Compound  Symmetry  System  Theory  Remark  Result  lab value
Pt2SnSb3  Pm, no. 6  v_Pt (q = 0) center (next to 4 Sb and 2 Sn), simulation box of 24 atoms  DFT-PBEsol  -  electronic density of states near the Fermi level (within about 0.4 eV) 0.370 states/eV per atom  -
Zr2MoB6  P6/mmm, no. 191  (10-10) face, film thickness 9.3 Å  SevenNet-0 (machine-learned potential)  -  surface energy γ 2.53 J/m^2  -
Fe3Pt4Ni2  C2/m, no. 12  (1 0 0) face, film thickness 7.8 Å  HSE12s  -  electron work function 4.37 eV  -
Au5InSn6  P-3m1  Sb substituting for Sn (site 3 of 3), 1 in 18  DFT-r2SCAN  -  electronic density of states near the Fermi level (within about 0.4 eV) 0.397 states/eV per atom  -
Hf5Pd3  P4/mmm, no. 123  -  MACE-MPA-0 (machine-learned potential)  -  formation enthalpy -0.55 eV atom⁻¹  -
Co6Al5CdSi3  C2/m  close pair  DFT-r2SCAN  -  electronic density of states near the Fermi level (within about 0.4 eV) 0.603 states/eV per atom; pair interaction energy (negative = attractive) -0.244 eV  -
Sc3Co2Zn3  P31m, no. 157  Al_Zn center, 1 out of 9  DFT-HSE06  doubtful: it relaxed to a cell whose proportions differ from the given one's by over 8%  electronic density of states near the Fermi level (within about 0.4 eV) 0.490 states/eV per atom  -
CaRuO3  Pnma  (001) surface, 10.6 Å film  DFT-HSE06  doubtful: it includes the strain energy of another functional's geometry  surface energy γ 1.31 J/m^2  -
CaY2SnO6  R3, no. 146  In_Ca center, 1 out of 4  MS1  -  computed largest energy gap near the Fermi level 3.392 eV; computed energy of the lowest unoccupied state relative to the highest occupied state 0.000 eV  -
Ru2Co5  R-3m, no. 166  -  r²SCAN+rVV10  -  electronic density of states near the Fermi level (within about 0.2 eV) 0.932 states/eV per atom; spin polarisation near the Fermi level -42.11 %; largest atomic spin magnetic moment 1.980 μB  -
GdCo2B2  I4/mmm, no. 139  (1 0 1) face, film thickness 9.9 Å  PBEsol+U  doubtful: it includes the strain energy of another functional's geometry  surface energy γ 2.70 J/m^2  -
Ti4ZnGe7  I-4m2, no. 119  v_Zn (q = 0) center, 48 atoms per supercell, pure elements as reference  PET-OMat-S (machine-learned potential)  -  formation energy E_f 1.02 eV  -
TiSi2C3  P3m1, no. 156  H_i (q = 0) center, 54 atoms per supercell, pure elements as reference  DFT-HSE06  doubtful: it includes the strain energy of another functional's geometry  formation energy E_f 0.97 eV  -
W7Co6  R-3m, no. 166  -  DFT-PBEsol  -  volume 12.9 Å³/atom  -
SrBe2N2  I4/mcm, no. 140  (1 0 1) face, film thickness 8.9 Å  DFT (LDA)  doubtful: it includes the strain energy of another functional's geometry  surface energy γ 1.63 J/m^2  -
V2CS2  P-3m1, no. 164  2D sheet, 2L  rMS-RPBEl  -  electronic density of states near the Fermi level (within about 0.2 eV) 0.324 states/eV per atom  -
Cd3S2Te  Imm2, no. 44  (0 1 0) face, film thickness 19.3 Å  SevenNet-l3i5 (machine-learned potential)  -  surface energy γ 0.33 J/m^2  -
HfPd2P2  P-3m1, no. 164  -  DFT-HSE06  -  computed energy band gap 0.00 eV  -
MoCuAl4  P4/mmm, no. 123  (1 0 1) face, film thickness 16.9 Å  DFT-PBEsol  -  electron work function 4.36 eV  -
RhNi2Zn3  P4/mmm, no. 123  (1 0 1) face, film thickness 11.0 Å  DFT-r2SCAN  -  surface energy γ 2.14 J/m^2  -
TiMo4  R-3m, no. 166  (0001) face, film thickness 9.1 Å  PET-OMAD-S (machine-learned potential)  -  surface energy γ 3.01 J/m^2  -
V3Ir  Fm-3m, no. 225  -  optB88-vdW  -  computed energy band gap 0.00 eV  V3Ir (A15, Pm-3n): band gap = 0 eV (a metal, no gap)
FeAl6Si2  P-62m, no. 189  -  MACE-MPA-0 (machine-learned potential)  -  bulk elastic modulus 90 GPa  -
TaCu2  P6/mmm  -  DFT-PBEsol  -  volume 13.3 Å³/atom  -
Bi4STe2Se3  Cm, no. 8  -  HSE06+D3  -  volume 30.5 Å³/atom  -
TiNiGeSi  Pmn21, no. 31  (1 0 0) face, film thickness 7.7 Å  vdW-DF-cx  -  electron work function 4.18 eV  -
Rh2Co3  R-3m, no. 166  (10-11) face, film thickness 8.9 Å  MS-PBEl  -  magnetic moment 1.45 μB per atom  -
lithium cobalt(II) phosphate  C2/c, no. 15  v_O (q = 0) center (3-fold site), simulation box of 42 atoms  PBEsol0  -  computed largest energy gap near the Fermi level 4.440 eV; computed energy of the lowest unoccupied state relative to the highest occupied state 4.440 eV; total spin magnetic moment of the cell 18 μB; largest atomic spin magnetic moment 2.707 μB  undoped LiCoPO4 (Pnma): optical gap = 4.6 eV (powder, main absorption edge in diffuse reflectance)
YbMgSn  P31m, no. 157  Ga_Sn center (next to 3 Mg and 6 Yb), 1 out of 9  optB86b-vdW  doubtful: it includes the strain energy of another functional's geometry  ΔE_sub 0.86 eV  -
barium hexafluoronickelate(IV)  R-3m, no. 166  (11-20) face, film thickness 11.0 Å  HISS+SOC  -  EA 6.72 eV  -
NiAu4Zn3  P4/mmm, no. 123  v_Au (q = 0) center (next to 6 Au, 4 Ni and 4 Zn), 32 atoms per supercell, pure elements as reference  DFT-r2SCAN  -  formation energy E_f 1.00 eV  -
SnGe7Se3Te5  Pm, no. 6  Ge_Se (q = 0) center (site 1 of 3), 32 atoms per supercell, pure elements as reference  DFT-HSE06  doubtful: it includes the strain energy of another functional's geometry  formation energy E_f 1.93 eV  -